Calculated properties

When Mg1 O3 Zn2 in Cmc21, No. 36 is calculated with r2SCAN+rVV10, the volume per atom is 11.7 Å³ per atom.

When Mg2GaAsN4 in Pmn21 is calculated with r2SCAN, the volume per atom is 11.8 Å³ per atom.

When Cd8 Mg7 Pb1 Se8 Te8 in P1, No. 1 is calculated with HSEsol, the volume per atom is 30.5 Å³ per atom.

Measurements on Rh2Sn (Pnma) find a volume of 15.94 Å³/atom (diffraction). When Rh2Sn in Pnma is calculated with r2SCAN, the volume per atom is 15.8 Å³ per atom.

We ran PBEsol on Co1 Ni1 Si4 in P4/mmm, No. 123 and found that its volume per atom is 12.6 Å³ per atom.

When Ag8Hg3Ge4OsTe8S8 in C2 is calculated with r2SCAN+rVV10, the volume per atom is 26.3 Å³ per atom.

When Ba2SrMoO6 in P21/c is calculated with r2SCAN, the volume per atom is 15.8 Å³ per atom.

When Hf5 O36 Sr24 V1 in P-1, No. 2 is calculated with r2SCAN0, the volume per atom is 15.3 Å³ per atom.

We ran r2SCAN on C48 Cr47 Te1 in P-62m, No. 189 (nonmagnetic calculation) and found that its volume per atom is 8.3 Å³ per atom.

We ran r2SCAN on Cu2 Hf3 Ir1 in P-3m1, No. 164 and found that its volume per atom is 16.9 Å³ per atom.

When Ca3 Se4 Sn1 in R-3m, No. 166 is calculated with r2SCAN+rVV10, the volume per atom is 26.3 Å³ per atom.

When Al3 Ti4 in P6/mmm, No. 191 is calculated with r2SCAN, the volume per atom is 16.2 Å³ per atom.